Computed values

- IrPt (Pmmn): r²SCAN+SOC volume 14.8 Å³ per atom
- BaZnGe (P63/mmc), +0.8% biaxial strain in the (0001) plane: HSEsol volume 27.2 Å³ per atom [expt.: unstrained BaZnGe (P63/mmc): volume = 27.68 Å³/atom (diffraction)]
- PbSnSi₄C₂Ge₄ (Cm): SevenNet-0 (machine-learned potential) volume 20.6 Å³ per atom
- Zn₄S₃Te (P4̄m2): PBEsol volume 21.2 Å³ per atom
- Al₂CuAg (R3m): HISS volume 15.2 Å³ per atom
- zinc-blende SiGe (F4̄3m), -0.5% uniaxial strain along [110]: r2SCAN volume 21.2 Å³ per atom
- ZrScY₂P₄ (P2/m): PET-OMAD-S (machine-learned potential) volume 19.8 Å³ per atom
- L12 Pt₃Cr: PET-OMat-S (machine-learned potential) volume 14.9 Å³ per atom [expt.: volume = 14.52 Å³/atom (diffraction)]
- Cu₂SrS₂ (P3̄m1): PBEsol volume 17.8 Å³ per atom
- CrTiSi3C5 (P3m1), -1% biaxial strain in the (0001) plane: r²SCAN+rVV10 volume 10.9 Å³ per atom
- Ga₂Au₂S₃Se (R3m): rVV10 volume 24.8 Å³ per atom
- SnHfO₄ (I4₁/amd): WC volume 13.0 Å³ per atom
- NiAs-type barium monoxide, -3% biaxial strain in the (11-20) plane: LDA volume 19.0 Å³ per atom
- Zn₅Se₄Te (I4̄m2), +1% biaxial strain in the (100) plane: Stillinger-Weber (force field) volume 24.3 Å³ per atom
- Ca4TeSIBr (P2/m): r²SCAN+D3(BJ)-ATM+SOC volume 28.4 Å³ per atom
- KBC (P6̄m2): PET-OMAD-S (machine-learned potential) volume 11.3 Å³ per atom